Calculated properties

1. ZrCo3B2 (space group P6/mmm), -1% uniaxial strain along [11-20]: PBE volume 10.3 Å³ per atom; vs experiment: unstrained ZrCo3B2 (P6/mmm): volume 10.39 Å³/atom (diffraction)
2. Os2N3F3 (space group C2): PBEsol theoretical band gap 0.00 eV
3. Na3SbAs2Br2 (space group No. 42), on the lattice of Na3SbAs2I2: PBEsol+D3(BJ) theoretical band gap 0.00 eV
4. ordered In0.5Ga0.5Se, atomically thin sheet, +4.8% biaxial strain in its plane: rSCAN electron affinity 4.98 eV
5. cubic perovskite BaRuO3 (space group No. 221), +0.75% shear strain between [110] and [001]: PBE (remark: doubtful) energy relative to the unstrained cell 0.205 meV/atom, shear stress 0.646 GPa
6. matlockite (PbFCl) (space group P4/nmm), -4.5% uniaxial strain along [001]: PBE volume 21.0 Å³ per atom; vs experiment: unstrained PbFCl (P4/nmm): volume 20.40 Å³/atom (diffraction)
7. LaTaN2O (space group No. 69), +2% uniaxial strain along [010]: PBEsol energy relative to the unstrained cell 4.803 meV/atom, uniaxial stress, positive in tension 6.030 GPa
8. WS3 (space group No. 221), +2.4% biaxial strain in the (111) plane, other dimensions held: PBEsol energy relative to the unstrained cell 18.35 meV/atom, mean in-plane stress, positive in tension 4.790 GPa